Simulation summary

DFT (r2SCAN) gives the (110) surface of EuYBiAuO6 in P-1 an ionization energy of 5.43 eV. DFT (r2SCAN) predicts that trigonal Ga2Ge7 in P-3m1 has a formation energy of 0.02 eV/atom. r2SCAN+rVV10 gives trigonal AlGeSe in P-3m1 a bulk modulus B_0 of 38 GPa. hybrid DFT (HSE06) gives Sr3RuO5 in P4/mbm (remark: the magnetic order is undecided) a maximum on-site magnetic moment of 1.04 Bohr magnetons and a magnetisation μ_0M of 0.00 T. DFT (r2SCAN) gives orthorhombic ordered Cd0.5Zn0.5S (010) in Pmc21 a surface formation energy of 0.46 J m⁻². DFT (r2SCAN) gives a (11-22)-oriented surface of hexagonal niobium(III) nitride (NbN) in P-62m a surface formation energy of 2.54 J m⁻². DFT (r2SCAN) predicts that Fe4Co3Ga in P4/mbm has a calculated density of 8.41 g/cm³, a decomposition energy ΔE_d (compound minus competing phases) of 43 meV per atom, a cohesive energy of the solid of 4.63 eV/atom and an electronic DOS g(E_F) of 0.47 per eV per atom. r2SCAN+rVV10 gives rhombohedral Pb2AsI in R-3m a net magnetization of 0.00 Bohr magnetons per atom. DFT (r2SCAN) predicts that orthorhombic Cs4Bi3O2F15 (110) in Pmm2 has an ionization energy of 8.06 eV. hybrid DFT (HSE06) gives monoclinic BiRuO4 in C2/c a calculated energy band gap of 1.20 eV. r2SCAN+rVV10 gives tetragonal AuAs3 (110) in I-42d a surface formation energy of 0.47 J m⁻². DFT (r2SCAN) predicts that Ba2MgC6O6N6 in R-3 has a calculated density of 3.83 g/cm³, a decomposition energy ΔE_d (compound minus competing phases) of 2 meV per atom and a cohesive energy of the solid of 5.95 eV/atom. diffusion Monte Carlo on cohesion (with LDA's fixed nodes) gives tetragonal lithium scandium oxide (LiScO2) in I41/amd an atomisation energy per atom calculated with diffusion QMC of 6.07 eV/atom. DFT (r2SCAN) predicts that monoclinic Ga2SiO5 in P21/m has a formation energy of -2.41 eV/atom. DFT (r2SCAN) predicts that monoclinic KBa5Hf4OsTcO18 in P2/m has a calculated energy band gap of 0.69 eV. DFT (r2SCAN) predicts that triclinic V2Cr3Si in P-1 has a net magnetization of 0.00 Bohr magnetons per atom. r2SCAN+U predicts that Sr2CrRuO6 in P4/mcc has a weak magnetisation μ0M of 7.1 mT. DFT (r2SCAN) predicts that orthorhombic LaCo2Cu3 in Cmmm has a shear modulus G of 43 GPa and a Young modulus of 113 GPa. HSEsol gives orthorhombic CsSc(AsO4)F in Pna21 a net magnetization of 0.00 Bohr magnetons per atom. DFT (r2SCAN) predicts that monoclinic AuAlSi2 in C2/m has a mean atomic volume of 18.7 Å^3/atom. DFT (r2SCAN) gives tetragonal Ca3LaFe4Si4 in P4mm a bulk modulus B_0 of 62 GPa. DFT (r2SCAN) gives Ca2CuIn in Pnma a calculated density of 3.90 g/cm³, a decomposition energy ΔE_d (compound minus competing phases) of 46 meV per atom, a cohesive energy of the solid of 2.94 eV/atom and an electronic DOS g(E_F) of 0.77 per eV per atom. DFT (r2SCAN) predicts that InTa3N6 in Pbcm has a mean atomic volume of 12.6 Å^3/atom. r2SCAN+DMFT at 600 K with a fixed double counting predicts that trigonal Li5NiN2 in P-3m1 (double counting: fixed, bands: r2scan, kelvin: 600) has a DMFT magnetic-ion character of the band-edge states (lesser of the two edge values, 0 if there is no gap or a broad band defines it) of 52 %. DFT (r2SCAN) gives Hf6Si in I4/mcm (no spin) a mean atomic volume of 21.0 Å^3/atom. PBE0 predicts that monoclinic V2O(PO4) in C2/c has a calculated energy band gap of 1.93 eV. In the lab, it shows a band gap of 0.48 eV (thermal activation of resistivity). DFT (r2SCAN) gives tetragonal Pt4Ge in P-421c a net magnetization of 0.00 Bohr magnetons per atom. DFT (r2SCAN) gives Sr3Fe3N5 in P-1 a formation energy of -0.65 eV/atom. DFT (r2SCAN) predicts that LaCo4B in P6/mmm has a mean atomic volume of 13.0 Å^3/atom. r2SCAN+rVV10 gives monoclinic PtWSe3 in P21 a net magnetization of 0.00 Bohr magnetons per atom. DFT (r2SCAN) gives monoclinic Ca5P3 (130) in C2/m a work function Φ of 2.68 eV. DFT (r2SCAN) gives rhombohedral Ru3O8 in R3 a calculated density of 6.00 g/cm³, a decomposition energy ΔE_d (compound minus competing phases) of 165 meV per atom, a cohesive energy of the solid of 4.60 eV/atom and an electronic DOS g(E_F) of 0.49 per eV per atom.